Computed values

orthorhombic MgSiN2 (Pna21), Ga substituting for Si, 1 in 8 by GGA-PBEsol => cell parameter a 5.341 angstrom, lattice constant b 6.485 angstrom, length of lattice vector c 5.019 angstrom, average distance from the dopant site to its 4 nearest neighbors 1.915 angstrom, relative change in volume per atom 1.970 %
LaPtIn (P6̄2m) by r²SCAN => cell parameter a 7.720 angstrom, length of lattice vector c 4.184 angstrom [lab value: a = 7.699, c = 4.133 Å (hexagonal ZrNiAl-type, 300 K, powder XRD)]
Zn₂HfGeO₆ (R3) by GGA-PBEsol => cell parameter a 5.138 angstrom, length of lattice vector c 13.75 angstrom
GaAl₅N₆ (Cm), O incorporated on the N sublattice (site 4 of 6), 5.56% O by GGA-PBE => cell parameter a 11.55 angstrom, lattice constant b 3.154 angstrom, length of lattice vector c 7.469 angstrom, average distance from the dopant site to its 4 nearest neighbors 1.981 angstrom, relative change in volume per atom 1.306 %